Benchmark for ThTl (Pbcm)

Volume: calculated: r2SCAN 29.89 Å³/atom | expt.: 29.21 Å³/atom (diffraction)